Calculated properties

| Compound | Space group | System | Method | Remark | Result | measured |
|---|---|---|---|---|---|---|
| zinc-blende indium monoantimonide | - | - | PBEsol+D3(BJ) | - | K_0 46 GPa | bulk modulus 47 GPa (zincblende) |
| hexagonal TiReS2Te2 | P-6m2, #187 | - | PBE+D3(BJ) | - | E_form -0.40 eV atom⁻¹ | - |
| orthorhombic ordered Co2Hf0.5Zr0.5Si2 | Cmmm, #65 | - | GGA-PBEsol | - | E_form -0.86 eV atom⁻¹ | - |
| half-Heusler ScAuSn | F-43m | - | GGA-PBEsol | - | cell volume per atom 22.1 Å^3/atom | volume 22.04 Å³/atom (diffraction) |
| Y2Ni8GaAl | Cmmm | +1% biaxial strain in the (010) plane | LDA | - | near-Fermi-level density of states (DOS, window half-width ≈ 0.4 eV) 0.659 states/eV per atom | - |
| tetragonal SnGe5 | I-4m2, #119 | - | r²SCAN | - | lattice parameter along the a axis 4.118 angstrom; cell parameter along the c axis 17.52 angstrom; mass per unit volume 5.385 g/cm^3; average nearest-neighbour interatomic distance 2.504 angstrom | - |
| orthorhombic Eu2CrMnAs4 | Imm2, #44 | - | PET-OMat-S (machine-learned potential) | - | lowest zone-centre optic mode frequency (negative when imaginary) -114.0 cm⁻¹ | - |
| monoclinic ordered Sc0.8Al0.2N | C2/m, #12 | (010) in-plane biaxial strain of +1.5% | GGA-PBE | - | maximum distance from Al to its first-shell neighbors 2.221 angstrom; perpendicular strain ε_⊥ along the (010) normal -0.644 % | - |
| hexagonal GaKO2 | P63/mmc, #194 | - | SCAN | doubtful: it includes the strain energy of another functional's geometry | E_form -1.60 eV atom⁻¹ | - |
| BaSrNb2O6 | P4/mmm | - | WC | doubtful: it includes the strain energy of another functional's geometry | E_form -2.94 eV atom⁻¹ | - |
| cubic Sr2InTaO6 | Fm-3m, #225 | - | PET-OMAD-S (machine-learned potential) | - | cell volume per atom 13.6 Å^3/atom | volume 13.84 Å³/atom (diffraction) |
| α-elemental bismuth | - | +3% [1-100] uniaxial strain | GGA-PBEsol | doubtful: the cells may differ in a second way, such as a distortion that only some of them made, so their differences needn't come from the stated change | near-Fermi-level density of states (DOS, window half-width ≈ 0.2 eV) 0.071 states/eV per atom; strain energy per atom 0.713 meV per atom; σ (uniaxial, tension positive) -0.423 GPa | - |
| monoclinic Ba3Sn2As4 | P21/c, #14 | +1.2% [001] uniaxial strain | LDA | - | m_e* 0.55 m0 | - |
| orthorhombic TiHf2NbO8 | Cmm2, #35 | - | PET-OMat-S (machine-learned potential) | - | cell volume per atom 12.1 Å^3/atom | - |
| cubic Mo6IrAu | Pm-3, #200 | (110) in-plane biaxial strain of +3% | GGA-PBE | doubtful: the k-mesh, or the interpolation on it, may be too coarse | distance from gold to the closest atom in its first coordination shell 2.816 angstrom | - |
| GaAl2N3 | Cm | - | PET-OMat-S (machine-learned potential) | - | E_form -1.14 eV atom⁻¹ | - |
| rhombohedral Mg2Ge2N3Cl3 | R3, #146 | (10-10) in-plane biaxial strain of +1.2% | GGA-PBEsol | doubtful | hole eff. mass (directional harmonic avg.) 0.884 m0 | - |
| cubic HfIn3N4 | Pm-3m, #221 | - | GGA-PBEsol | - | K_0 186 GPa | - |
| Sr2ZnSn3O9 | P4/mmm | at 4.5 GPa | GGA-PBEsol | - | cell volume per atom 12.8 Å^3/atom | - |
| orthorhombic Fe3Co4PtPd4 | Pmm2, #25 | (010) in-plane biaxial strain of -1.5% | MACE-MPA-0 (machine-learned potential) | - | strain energy per atom 4.716 meV per atom; average in-plane normal stress (+ tensile, − compressive) -3.856 GPa | - |
| hexagonal Ni6BGa2 | P-62m, #189 | - | MACE-MPA-0 (machine-learned potential) | - | lowest zone-centre optic mode frequency (negative when imaginary) 88.09 cm⁻¹ | - |
| SrHfO3 | P63/mmc | - | r²SCAN | - | hole eff. mass (directional harmonic avg.) 1.657 m0 | - |
| monoclinic PtFe5 | C2/m, #12 | using the PtNi5 cell parameters | GGA-PBEsol | - | magnetization M 2.15 μB per atom | - |
| monoclinic HgZn2O3 | Cm, #8 | - | GGA-PBE | - | lattice parameter along the a axis 12.32 angstrom; b 3.367 angstrom; cell parameter along the c axis 8.448 angstrom; mass per unit volume 7.442 g/cm^3; average nearest-neighbour interatomic distance 2.029 angstrom; conventional unit cell angle β 105.0 ° | - |